Experimentally, CsBi3Se5 (Pnma) has a = 22.74, b = 4.171, c = 12.472 Å (293 K, diffraction, on the paper's own axes). RPBE gives CsBi3Se5 in Pnma a length of lattice vector a of 23.932 angstrom, a length of lattice vector b of 4.289 angstrom and a lattice parameter c of 12.754 angstrom.
When GdB6 (Pm-3m) is measured, the volume is 9.93 Å³/atom (diffraction). BEEF-vdW gives GdB6 in Pm-3m, No. 221 a volume per atom of 10 Å^3/atom.